{"compound": "HfTa3C4", "space_group": "Pm-3m", "method": "r2SCAN", "energy of formation [eV/atom]": -0.80}
{"compound": "rhombohedral ZrGeTe3", "space_group": "R-3, no. 148", "method": "r2SCAN+rVV10", "energy of formation [eV/atom]": -0.58}
{"compound": "gadolinium titanate pyrochlore", "method": "HSE06", "energy of formation [eV/atom]": -3.44, "experiment": "formation enthalpy -3823 kJ/mol, or -3.602 eV/atom (high-temperature oxide melt solution calorimetry)"}
{"compound": "tetragonal ZnNi12Cr3", "space_group": "P4/mmm, no. 123", "method": "PBEsol", "energy of formation [eV/atom]": -0.05}
{"compound": "orthorhombic Sn2Ag7Li3", "space_group": "Fmmm, no. 69", "method": "r2SCAN", "energy of formation [eV/atom]": -0.17}
{"compound": "monoclinic Nb16PbCa7O32", "space_group": "Cm, no. 8", "method": "r2SCANh", "energy of formation [eV/atom]": -2.85}
{"compound": "zinc aluminate spinel", "method": "r2SCAN", "energy of formation [eV/atom]": -2.90, "experiment": "formation enthalpy -2071 kJ/mol, or -3.0668 eV/atom (298 K)"}
{"compound": "monoclinic yttrium nitrate (Y(NO3)3)", "space_group": "P2_1/c, no. 14", "method": "r2SCAN+rVV10", "energy of formation [eV/atom]": -1.08}